Calculated properties

formula  symmetry  system  theory  atomic volume [Å³ per atom]  experiment
La2Ti2O5Te  No. 123  -  MACE-MPA-0 (machine-learned potential)  16.0  -
Ta3Cr2AlB5  P63/mmc  -  PBE  11.8  -
4H-Ge  No. 194  +2% biaxial strain parallel to (0001)  BLYP  26.6  unstrained Ge (Fd-3m): volume = 22.63 Å³/atom (298 K, diffraction)
BiSb5Te6  P3m1  -  PBE+D3(BJ)  31.5  -
SnSi2Ge3  No. 156  -  PET-OMAD-S (machine-learned potential)  23.5  -
LiAuTaCl6  No. 146  -  rev-vdW-DF2  23.0  -
Ti2CN  No. 123  +1.6% uniaxial strain parallel to [100]  PBE  10.0  -
Nb2MoN3  No. 187  -  PBEsol  10.4  -